Compound & Space group & System & Method & Remark & Result & experiment \\
\hline
Pd-Cu-In compound PdCu₄In & Cmmm & - & vdW-DF2 & - & V/N 15.8 Å³/atom & - \\
Al1 B1 O4 Zn1 & I4̄ & under biaxial strain of -1.6% in the (001) plane & r2SCAN+D4 & without LO-TO splitting & maximum zone-center phonon frequency (no LO-TO splitting) 944 cm-1 & - \\
stannite-type Cu₂HgSiTe₄ & - & - & DFT-HSE06 & - & calculated E_gap 0.87 eV & - \\
HfZr4 & Immm & +1% biaxial strain in the (010) plane & DFT-HSE06 & without LO-TO splitting & maximum zone-center phonon frequency (no LO-TO splitting) 178 cm-1 & - \\
ordered Sn₀.₅Ge₀.₅P₀.₅As₀.₅ & R3m & - & DFT-PBEsol & - & lowest optical phonon frequency at Γ (imaginary shown as negative) 57.38 cm-1 & - \\
Pd-Cu compound PdCu₄ & I4/m & - & r2SCAN+rVV10 & - & V/N 12.0 Å³/atom & PdCu4 (P42/m): volume = 12.44 Å³/atom (diffraction) \\
Ba₂LaRuO₆ (barium lanthanum ruthenium oxide) & R3̄ & uniaxial strain ε = +2% along [112̄0] & DFT-HSE06 & not the ground state & total magnetic moment per atom 0.30 μ_B/atom & - \\
VWN (vanadium tungsten nitride) & P31m & - & DFT-PBEsol & without LO-TO splitting & maximum zone-center phonon frequency (no LO-TO splitting) 662 cm-1 & - \\